{"compound": "intermetallic MnFeCo3Ni3", "space_group": "#115", "system": "biaxial ε_∥ = +2%, (001) plane", "method": "DFT-PBE", "ε_zz (z normal to the (001) plane) [%]": -2.520}
{"compound": "Hf2Ti4C3N3", "space_group": "#8", "method": "MACE-MPA-0 (machine-learned potential)", "formation energy from the elements [eV per atom]": -1.39}
{"compound": "lithium magnesium hydride (LiMgH2)", "space_group": "#123", "method": "DFT-r2SCAN", "mean atomic volume [Å³ per atom]": 11.9}
{"compound": "trigonal elemental selenium", "space_group": "#154", "method": "r2SCAN+D3(BJ)", "modulus of rigidity (Hill average) [GPa]": 10.92, "Hill-averaged Young's modulus [GPa]": 27.56, "elastic modulus C11 [GPa]": 20.71, "elastic modulus C12 [GPa]": 7.56, "elastic modulus C13 [GPa]": 19.76, "experiment": "shear modulus 6.46 GPa (gray), Young's modulus 23.4 GPa (trigonal, isotropic value calculated from elastic data), C11 18.6 GPa (trigonal, single crystal, 298 K), C12 7.1 GPa (hexagonal, single crystal, 300 K), C13 26.2 GPa (hexagonal, single crystal, 300 K)"}
{"compound": "Pt2SSe3", "system": "sheet", "method": "DFT-PBEsol", "remark": "doubtful", "EA [eV]": 4.56}
{"compound": "ordered Ta0.5Nb0.5P", "space_group": "#44", "system": "+1% strain applied along the [010] axis", "method": "DFT-r2SCAN", "mean atomic volume [Å³ per atom]": 15.9}
{"compound": "zinc-blende indium monophosphide", "method": "PBE+D3(BJ)", "remark": "without LO-TO splitting", "ω_max(Γ) [1/cm]": 297, "experiment": "highest zone-centre phonon 305 cm⁻¹ (zinc blende, single crystal, 300 K, Raman scattering)"}
{"compound": "Hf3SnO8", "space_group": "I-42m", "method": "revPBE", "formation energy from the elements [eV per atom]": -2.92}
{"compound": "tungsten(IV) sulfide", "space_group": "#194", "method": "DFT-PBE", "theoretical bandgap energy [eV]": 0.88, "experiment": "band gap 1.35 eV (layer-type)"}
{"compound": "Mo4CP2", "space_group": "#189", "system": "in the V4CP2 lattice", "method": "DFT-PBEsol", "electronic density of states near the Fermi level (within about 0.4 eV) [states/eV per atom]": 0.554}
{"compound": "lead zinc sulfide (PbZnS2)", "space_group": "#166", "method": "rev-vdW-DF2", "mean atomic volume [Å³ per atom]": 25.5}
{"compound": "GeZn3O4", "space_group": "#156", "method": "MACE-MPA-0 (machine-learned potential)", "mean atomic volume [Å³ per atom]": 13.5}
{"compound": "Heusler NbRu2Al", "method": "DFT-PBE", "electronic density of states near the Fermi level (within about 0.2 eV) [states/eV per atom]": 0.072}
{"compound": "h-boron nitride", "space_group": "#194", "system": "biaxial ε_∥ = +0.75%, (0001) plane", "method": "GFN1-xTB (tight binding)", "total energy per atom referenced to zero strain [meV/atom]": 3.404, "mean in-plane stress (negative in compression) [GPa]": 7.794}
{"compound": "Mg2TiSiO6", "space_group": "R3", "system": "-2% uniaxial strain along [1-100]", "method": "DFT-PBE", "cell parameter along the c axis [angstrom]": 13.76, "density [g cm⁻³]": 3.793, "mean NN distance [angstrom]": 1.862, "minimum first-shell coordination distance d_min of Mg [angstrom]": 2.024, "largest Mg–ligand distance in the first coordination shell [angstrom]": 2.208, "average strain perpendicular to the loading direction [%]": 0.572}
{"compound": "scandium aluminum indium nitride (Sc2AlInN4)", "space_group": "#25", "system": "biaxial ε_∥ = -2.4%, (001) plane", "method": "DFT-PBEsol", "theoretical direct gap E_g,dir [eV]": 1.203}
{"compound": "tungsten molybdenum aluminum nitride (WMo2AlN4)", "space_group": "#8", "system": "biaxial ε_∥ = +1.5%, (001) plane", "method": "DFT (LDA)", "electronic density of states near the Fermi level (within about 0.2 eV) [states/eV per atom]": 0.373}
{"compound": "ordered Ge1.5Si1.5N4", "space_group": "#5", "method": "DFT (LDA)", "remark": "doubtful", "hole eff. mass (directional harmonic avg.) [m_e]": 1.338}
{"compound": "paraelectric LiNbO3", "space_group": "R-3c", "system": "at 12 GPa", "method": "HSE06@PBE", "theoretical bandgap energy [eV]": 4.69, "experiment": "LiNbO3 (phase not stated) at ambient pressure: band gap 4.19 eV (6 K, indirect, optical absorption)"}
{"compound": "hafnium tungsten oxide (Hf3WO8)", "space_group": "#65", "system": "biaxial ε_∥ = -1%, (001) plane", "method": "DFT-PBE", "theoretical bandgap energy [eV]": 0.00}
{"compound": "Hf2GeO6", "space_group": "#164", "method": "GW (G₀W₀@PBE)", "theoretical direct gap E_g,dir [eV]": 3.539}
{"compound": "antifluorite dirubidium selenide", "method": "CHGNet 0.3.0 (machine-learned potential)", "bulk modulus [GPa]": 18}
{"compound": "Co2BeGa", "space_group": "Fm-3m", "method": "DFT-PBE", "average Fermi velocity [10⁵ m/s]": 4.622}
{"compound": "strontium bismuth telluride (SrBi2Te4)", "system": "two-dimensional (2D) nanosheet", "method": "vdW-DF-C09", "EA [eV]": 4.36}